{"formula": "vasilite (Pd₁₆S₇)", "xc": "DFT-r2SCAN", "formation energy [eV/atom]": -0.32, "experiment": "formation enthalpy -579 kJ/mol (give or take 0.016, at 298 K, by high-temperature mixing calorimetry)"}
{"formula": "orthorhombic VMnP", "sg": "Pnma", "xc": "PBEsol+DMFT at 600 K with a fixed double counting", "magnetic ions' share of the states at the poorer edge of the gap by DMFT, taken as 0 if there is no gap or a wide band sets it [%]": 0.00}
{"formula": "marcasite iron disulfide", "sg": "Pnnm", "xc": "DFT-HSE06", "calculated least direct gap [eV]": 2.92}
{"formula": "monoclinic K₄Na₂TeO₆", "sg": "P2₁/c", "xc": "DFT-HSE06", "calculated least direct gap [eV]": 4.14}
{"formula": "monoclinic Pr₂SnSi₂Se₈", "sg": "Cc", "xc": "DFT-r2SCAN", "shear modulus [GPa]": 13, "Young's modulus [GPa]": 33}
{"formula": "zinc blende indium phosphide", "sg": "F-43m", "xc": "a fit to the RPA's screening (on r2SCAN's bands)", "inverse range of the screening [Å⁻¹]": 1.19}
{"formula": "monoclinic SnI₂Br₂ (100) surface", "sg": "C2/c", "xc": "r2SCAN+rVV10", "ionization energy [eV]": 6.81}
{"formula": "hexagonal CrN₂ (chromium dinitride)", "sg": "P6₃/mmc", "xc": "DFT-r2SCAN", "shear modulus [GPa]": 250, "Young's modulus [GPa]": 603}
{"formula": "orthorhombic Fe₂CuGe₂ (001) surface", "sg": "Pmma", "xc": "DFT-r2SCAN", "surface energy [J/m2]": 1.62}
{"formula": "orthorhombic V₃Mo₂B₆", "sg": "Cmmm", "xc": "DFT-r2SCAN", "density [g/cm³]": 6.76, "energy above competing phases [meV/atom]": 19, "cohesive energy [eV/atom]": 6.41, "states at Fermi level [per eV per atom]": 0.50}
{"formula": "orthorhombic Fe₃Ga₂Si₄", "sg": "Cmcm", "xc": "DFT-r2SCAN", "net magnetic moment [μB/atom]": 0.00}
{"formula": "tetragonal ordered Hg₀.₂Cd₀.₈S", "sg": "I-4", "xc": "DFT-HSE06", "calculated band gap [eV]": 1.77}
{"formula": "LiTiVO4", "sg": "Imma", "xc": "r2SCAN+U", "density [g/cm³]": 3.84, "energy above competing phases [meV/atom]": -2}
{"formula": "TiTaO4", "sg": "I41md", "xc": "r2SCAN+U", "shear modulus [GPa]": 102, "Young's modulus [GPa]": 266}
{"formula": "monoclinic Ba₂ZnSi₂O₇", "sg": "C2/c", "xc": "DFT-r2SCAN", "calculated band gap [eV]": 4.77}
{"formula": "monoclinic NiPtSi₂", "sg": "P2₁/m", "xc": "DFT-r2SCAN", "formation energy [eV/atom]": -0.59}
{"formula": "MgBe2H6", "sg": "C2/c", "xc": "DFT-HSE06", "calculated band gap [eV]": 5.88}
{"formula": "tetragonal Ti₅RhSb₂ (001) surface", "sg": "I4/mcm", "xc": "DFT-r2SCAN", "work function [eV]": 3.40}
{"formula": "BaZnPF", "sg": "P4/nmm", "xc": "DFT-r2SCAN", "shear modulus [GPa]": 34, "Young's modulus [GPa]": 86}
{"formula": "ilmenite sodium bismuthate", "sg": "R-3", "xc": "DFT-r2SCAN", "volume [Å³/atom]": 14.3, "experiment": "volume 14.31 Å³/atom (diffraction)"}
{"formula": "orthorhombic germanium monosulfide", "xc": "r2SCAN+rVV10", "net magnetic moment [μB/atom]": 0.00}
{"formula": "half-Heusler NbRhSn", "xc": "DFT-r2SCAN", "formation energy [eV/atom]": -0.58}
{"formula": "tetragonal CaCu₂O₄", "sg": "I4₁/a", "xc": "DFT-r2SCAN", "density [g/cm³]": 5.02, "energy above competing phases [meV/atom]": -76, "cohesive energy [eV/atom]": 4.54}
{"formula": "rhombohedral Cu₂Cr₃TiS₈ (01-15) surface", "sg": "R-3m", "xc": "DFT-r2SCAN", "surface energy [J/m2]": 0.80}